Computed values

| compound | space group | case | theory | remark | computed electronic band gap [eV] | experiment |
|---|---|---|---|---|---|---|
| TiS$_5$ | Cmcm | - | r2SCAN+D3(BJ) | - | 0.00 | - |
| Fe$_2$Al$_2$Si | P$\bar{3}$m1 | - | DFT-HSE06 | - | 0.00 | - |
| LaAg$_3$Sb$_2$ | P$\bar{3}$m1 | +2.25% shear strain between [1-100] and [11-20] | SOGGA | - | 0.00 | - |
| NaZnPbSb | F-43m | - | DFT-r2SCAN | - | 0.00 | - |
| C$_6$H$_6$N$_2$O$_4$S | Cc | +0.75% shear strain between [001] and [010] | PBEsol+D3(BJ) | - | 2.81 | - |
| HNiTe$_2$ | Pmn2$_1$ | - | LAK | - | 0.00 | - |
| Ag$_2$TiSe$_3$ | Cmc2$_1$ | on the lattice of Ag2SnSe3 | DFT-r2SCAN | - | 0.71 | - |
| Y3Sb2Te | P-3m1 | - | TPSS | - | 0.00 | - |
| C$_8$H$_6$CrO$_4$ | P$\bar{1}$ | - | DFT-r2SCAN | - | 3.14 | - |
| Hf2Si | P-62m | - | DFT-PBEsol | - | 0.00 | - |
| ordered RbZn$_{0.5}$Hg$_{0.5}$F$_3$ | Fm$\bar{3}$m | - | HSE12 | - | 4.33 | - |
| Au2AlInS4 | P2221 | - | DFT-HSE06 | - | 1.58 | - |
| Pb$_4$Ga$_4$GeS$_{12}$ | P$\bar{4}$2$_1$c | +1.2% biaxial strain in the (001) plane | DD-PBE0 | - | 3.25 | unstrained Pb4Ga4GeS12 (tetragonal, P-421c): band gap = 2.35 eV (approximate) |
| VWSi$_2$C$_4$ | P3m1 | - | DFT-PBEsol | - | 0.00 | - |
| MoReIrGe | F$\bar{4}$3m | - | DFT-PBEsol | - | 0.00 | - |
| MgZn$_6$Te$_7$ | R3m | +1.5% biaxial strain in the (11-20) plane | DFT-r2SCAN | - | 1.63 | - |
| SrSiV$_2$O$_8$ | P$\bar{3}$m1 | - | optB88-vdW | doubtful: the cell's symmetry or starting geometry may have kept it from a lower structure | 2.98 | - |
| FeCo$_2$Ga | P4/mmm | - | PBEsol+DMFT | - | 0.00 | FeCo2Ga (Fm-3m): band gap = 0 eV (metallic, no gap) |
| FePt$_3$ | I4/mmm | - | HSEsol | - | 0.00 | - |
| TaNb2Mo3 | I4/mmm | - | optB88-vdW | - | 0.00 | - |
| SnSSe | P63mc | +1% biaxial strain in the (0001) plane | DFT-HSE06 | - | 1.41 | SnSSe (alloy, P-3m1): band gap = 1.59 eV (nanostructure, diffuse reflectance) |
| MgSbS$_2$I | C2/m | on the lattice of MgSbSe2I | PBEsol+D3 | - | 0.96 | - |
| Rb2PbSe2 | Ibam | - | DFT-HSE06 | - | 2.02 | - |
| ordered Ge$_{0.5}$Sn$_{0.5}$S$_{0.5}$Se$_{0.5}$ | Pmm2 | - | DFT-HSE06 | - | 0.68 | - |
| NiPtGe$_2$ | P2$_1$/m | - | DFT-HSE06 | - | 0.00 | - |
| YPtSiGe | C2/m | - | AM05 | - | 0.00 | - |
| Pt$_3$Ni$_3$Cd$_2$ | Pmmm | spins ferromagnetic | DFT-PBEsol | - | 0.00 | - |
| PtMo$_2$Se$_2$Te$_4$ | P$\bar{6}$m2 | - | DFT-HSE06 | - | 0.00 | - |
| In2AlGa2P4As | Cm | +2.4% uniaxial strain along [100], other dimensions held | vdW-DF2 | - | 0.67 | - |
| PbSiCl6 | Fm-3m | - | GLLB-SC | - | 4.07 | - |
| Co$_6$BSnPb | P4/nmm | - | DFT-PBEsol | - | 0.00 | - |
| La$_2$ZnPtO$_6$ | C2/m | - | DFT-HSE06 | - | 3.41 | - |